According to optB88-vdW, MgPbSe₂ in P3̄m1, no. 164 has a mean atomic volume of 25.9 Å³/atom.

According to AM05, LiSrSb in P6₃/mmc, no. 194 has a conduction-band effective mass of 0.36 m0.

According to PET-OMat-S (machine-learned potential), AuTeH in P1̄, no. 2 (remark: doubtful: it includes the strain energy of another functional's geometry) has an enthalpy of formation of -0.07 eV per atom.

According to optB88-vdW, wolframite-type magnesium molybdate ((001)-plane biaxial strain: -3.6%) has a calculated bandgap energy of 2.53 eV. In experiments on unstrained MgMoO4 (C2/m), the band gap is 4.97 eV (single crystal, optical absorption edge).

According to r2SCAN, Mo₂ZrCN₂ in P3m1, no. 156 has a theoretical density of 8.211 g cm⁻³, a mean nearest-neighbor separation of 2.171 angstrom, a cell parameter a of 3.111 angstrom, a cell parameter along the c axis of 7.798 angstrom and a mean Mo-site bond distance (CN = 6) of 2.195 angstrom.

At the PBEsol level, ordered MgS₀.₅Te₀.₅ in R3m, no. 160 (+3% shear deformation between [11̄00] and [0001]) shows a calculated bandgap energy of 1.37 eV.

According to r2SCAN, AgCd₂AlTe₄ in I4̄2m, no. 121 (under 4.5 GPa pressure) has a cell parameter a of 6.295 angstrom, a cell parameter along the c axis of 12.22 angstrom, a theoretical density of 5.968 g cm⁻³, a mean nearest-neighbor separation of 2.637 angstrom, a shortest Te–neighbor distance in the first coordination shell of 2.573 angstrom and a longest center-to-vertex distance in the Te coordination polyhedron of 2.754 angstrom.

At the MACE-MPA-0 (machine-learned potential) level, CaAl₂Te₄ in P4/nbm, no. 125 shows a mean atomic volume of 32.6 Å³/atom.

At the PET-OMat-S (machine-learned potential) level, BaSrSc₂Te₆ in Cm, no. 8 shows a max. Γ phonon freq. (computed cell) of 203.9 1/cm and a mixing enthalpy with respect to C2/m BaScTe₃ and C2/m SrScTe₃ of 1.977 meV per atom.

According to SevenNet-0 (machine-learned potential), chalcopyrite ZnGeAs2 in I-42d (-1% uniaxial strain along [100]) has a lowest Γ-point phonon frequency excluding acoustic modes (imaginary reported as negative) of 66.39 1/cm.

According to PBEsol, ordered Sn₀.₃Ge₀.₁Si₀.₆ in R3m, no. 160 (remark: without LO-TO splitting) has an ω_max(Γ) of 454 1/cm.

According to r2SCAN, TiTaW₂Mo₄ in R3̄m, no. 166 has a mean atomic volume of 15.9 Å³/atom.

According to r2SCAN, BaCu₃ in R3̄m, no. 166 has a mean atomic volume of 21.3 Å³/atom.

At the optB88-vdW level, YCoC₂ in Amm2, no. 38 shows a mean atomic volume of 12.1 Å³/atom.

According to r2SCAN, Ta₃P₅ in Cmcm, no. 63 ((010)-plane biaxial strain: -1.5%) has a mean atomic volume of 18.5 Å³/atom.

At the r2SCAN+D3(BJ) level, Sr2TeI2 in P-3m1 (+1% biaxial strain in the (0001) plane) shows a calculated smallest direct gap of 3.689 eV.

According to PBEsol, Sc₄AsSb₂Bi in P2/m, no. 10 has a Debye characteristic temperature from elastic data of 289.8 K.

At the LDA level, ScInY2N4 in Cm shows a conduction-band effective mass of 0.37 m0.

According to LC-ωPBE, AgGa₂PSe₂ in I4̄m2, no. 119 has a calculated smallest direct gap of 6.057 eV.

According to PET-OMat-S (machine-learned potential), Cu3Au-type PtNi₃ ((110)-plane biaxial strain: +2%) has a mean atomic volume of 12.4 Å³/atom.

According to r2SCAN, Mn₂CoGa in F4̄3m, no. 216 ((111)-plane biaxial strain: +0.8%) has a cell parameter a of 5.916 angstrom, a theoretical density of 7.652 g cm⁻³, a mean nearest-neighbor separation of 2.535 angstrom, a shortest Mn–neighbor distance in the first coordination shell of 2.531 angstrom, a longest center-to-vertex distance in the Mn coordination polyhedron of 2.572 angstrom and a (111) out-of-plane strain of -0.448 %. In experiments on unstrained Mn2CoGa (F-43m), a = 5.862 Å (polycrystal, powder XRD).

According to r2SCAN+SOC, TiRu₂RhAl₂ in Cmmm, no. 65 (uniaxial strain ∥ [010]: -1.2%) has a N(E) within ~0.2 eV of EF of 0.361 states/eV per atom, a strain-induced change in total energy of 1.849 meV per atom and a uniaxial normal stress (compression negative) of -3.496 GPa.

At the optB88-vdW level, Ba₂LaSbO₆ in Fm3̄m, no. 225 shows a mean atomic volume of 16.5 Å³/atom.

At the HSE06 level, RuAuZn₂ in Fm3̄m, no. 225 shows a N(E) within ~0.2 eV of EF of 0.308 states/eV per atom, an avg. Fermi velocity vF of 7.164 10⁵ m/s, a Hill shear modulus of 73.51 GPa, a Hill-averaged Young's modulus of 192.7 GPa, an elastic stiffness constant C11 of 231.0 GPa and an elastic stiffness constant C12 of 139.1 GPa.